Na4TiSe4 (C2/c): calculated and measured properties

Volume
- calculated, r2SCAN+rVV10: 24.83 Å³/atom
- experiment: 25.60 Å³/atom (diffraction)